Computed values

[DFT (r2SCAN)] orthorhombic HgLi2O2 (Pmm2): V/N = 13.3 Å³ per atom
[DFT-PBE] cubic ReLaRb2O6 (Fm-3m): V/N = 16.2 Å³ per atom
[DFT (r2SCAN)] triclinic LiB2F7 (P-1): V/N = 12.0 Å³ per atom
[r2SCAN+rVV10] CsNa5As2 (Immm): V/N = 32.5 Å³ per atom
[r2SCAN+rVV10] Sr2TeI2 (P-3m1): V/N = 41.9 Å³ per atom
[r2SCAN+D4] orthorhombic AuTe2Cl (Cmcm): V/N = 27.3 Å³ per atom [lab value: volume = 26.16 Å³/atom (diffraction)]
[DFT (r2SCAN)] monoclinic rubidium hydroxide (RbOH) (P21/m): V/N = 16.8 Å³ per atom
[r2SCAN+rVV10] rhombohedral Bi2Pb3Te2Se4 (R-3m): V/N = 30.8 Å³ per atom
[DFT (r2SCAN)] AgScS2 (R3m): V/N = 20.9 Å³ per atom
[DFT (r2SCAN)] LiFe5S8 (P-42m): V/N = 20.9 Å³ per atom
[DFT (r2SCAN)] LiLa(CN2)2 (I4/mcm): V/N = 12.5 Å³ per atom
[DFT (r2SCAN)] PbSnS3 (Cmce): V/N = 29.3 Å³ per atom